Ni9Al2Ge (space group P4/mmm, no. 123), under biaxial strain of +2.25% in the (100) plane | r2SCAN meta-GGA | computed band gap: 0.0 eV
GaInY2N4 (space group P2/m, no. 10) | DFT (PBEsol) | bulk modulus: 177 GPa
Cu2FeSiTe4 (space group Fmm2, no. 42), under biaxial strain of +1.6% in the (001) plane | SevenNet-0 (machine-learned potential) | volume: 27 Å³ per atom
SiGe7 (space group Amm2, no. 38) | PET-MAD-S 1.6 (machine-learned potential) | volume: 23 Å³ per atom
HfNbO4 (space group R-3m, no. 166), +1.2% uniaxial strain parallel to [0001] | r2SCAN meta-GGA | mean transverse strain: -0.460 %
Al3B5N8 (space group Pmm2, no. 25) | HSE06@PBE | computed band gap: 4.1 eV
Cu5Sn (space group P-6m2, no. 187) | MACE-MPA-0 (machine-learned potential) | volume: 15 Å³ per atom
spinel manganous ferrite (space group Fd-3m, no. 227) | PBE+U | largest spin moment on one atom: 4.480 μB [measured: ordered moment = 4.6 μB (spinel, for Mn, 4.2 K, tetrahedral A site, neutron diffraction)]
TaMoPt4Si6 (space group Pm, no. 6) | r2SCAN meta-GGA (remark: doubtful: it includes the strain energy of another functional's geometry) | energy of formation: -0.6 eV per atom
Ta2NbWC4 (space group P-6m2, no. 187), under biaxial strain of -3% in the (0001) plane | SCAN | density of states within about 0.2 eV of the Fermi level: 0.594 states/eV per atom
o-silicon diphosphide (space group Pbam, no. 55) | PBE+D3(BJ) | computed smallest direct gap: 0.643 eV [measured: optical gap = 1.89 eV (300 K, optical absorption)]
hexagonal perovskite rubidium nickel trichloride, under biaxial strain of -0.75% in the (0001) plane | DFT (PBE) | lowest optical phonon at the zone centre (negative if imaginary): 33.42 cm⁻¹
TiMo5 (space group P4/mmm, no. 123) | DFT (PBE) | volume: 16 Å³ per atom
Ga2PAs (space group P-4m2, no. 115), in the unit cell of In2PAs | DFT (PBEsol) | lowest optical phonon at the zone centre (negative if imaginary): 88.67 cm⁻¹
B2 CdAg | DFT-LDA | energy of formation: -0.1 eV per atom [measured: formation enthalpy = -18 kJ/mol]
Fe3Cu3Se4 (space group Cm, no. 8) | DFT (PBEsol) | volume: 16 Å³ per atom
Cd3Mg4O7 (space group Imm2, no. 44), -1% uniaxial strain parallel to [010] | r2SCAN meta-GGA | longest distance from Cd to its first shell of neighbours: 2.221 Å | mean transverse strain: 0.353 %
K2MgHfO4 (space group C2/m, no. 12), +2% strain along [001], no Poisson relaxation | DFT (PBE) (remark: doubtful) | hole mass (harmonic mean over directions): 2.093 m_e
HfWO4 (space group P2_1, no. 4) | DFT (PBE) (remark: doubtful: it includes the strain energy of another functional's geometry) | energy of formation: -2.6 eV per atom
Li2TaNbO6 (space group Fm-3m, no. 225) | WC | mean electron mass: 0.38 electron masses
anatase titanium(IV) oxide (space group I4_1/amd, no. 141), under biaxial strain of -0.75% in the (001) plane | CHGNet 0.3.0 (machine-learned potential) | energy relative to the unstrained cell: 0.904 meV/atom | mean in-plane stress, positive in tension: -1.590 GPa
magnesium silicon nitride (space group R3m, no. 160) | DFT (PBE) (remark: without LO-TO splitting) | top optical phonon: 1031 cm⁻¹ [measured: MgSiN2 (wurtzite-derived orthorhombic, Pna21): highest zone-centre phonon = 1026 cm⁻¹ (powder, Raman)]
HfTiC2 (space group R-3m, no. 166), under biaxial strain of -0.75% in the (0001) plane | DFT (PBE) | volume: 11 Å³ per atom
SnGe3 (space group P3m1, no. 156), [1-100]–[11-20] shear strain: +4.5% | PET-MAD-S 1.6 (machine-learned potential) | lowest optical phonon at the zone centre (negative if imaginary): 39.40 cm⁻¹
Mo3WS8 (space group Imm2, no. 44), -0.75% uniaxial strain parallel to [001] | DFT (PBE) (remark: doubtful) | mean electron mass: 0.57 electron masses
FeTi2S4 (space group C2/m), +2% biaxial strain in the (001) plane | DFT (PBEsol) (remark: doubtful: the average over energy may be far from the value at the Fermi level itself, and can even change the other way) | density of states within about 0.2 eV of the Fermi level: 0.562 states/eV per atom
cadmium difluoride, freestanding sheet, +2% in-plane biaxial strain | PW91 | ionization potential: 8.8 eV
Ba4Sc2Fe2O9 (space group Fmmm, no. 69) | PBE+U | largest spin moment on one atom: 3.620 μB
SnGeSiN4 (space group Pm), -1.2% biaxial strain in the (100) plane | DFT (PBEsol) | mean electron mass: 0.30 electron masses
MoCrAlC (space group P6_3mc, no. 186) | MACE-MPA-0 (machine-learned potential) | shear modulus (Hill average): 98.31 GPa | Young's modulus (Hill average): 250.0 GPa | elastic constant C11: 295.5 GPa | elastic constant C12: 109.2 GPa | elastic constant C13: 124.5 GPa | elastic constant C33: 339.6 GPa
AlB2N2As (space group Cm, no. 8) | DFT (PBEsol) | volume: 15 Å³ per atom
sodium metabismuthate (space group R3c, no. 161) | r2SCAN meta-GGA (remark: without LO-TO splitting) | top optical phonon: 652 cm⁻¹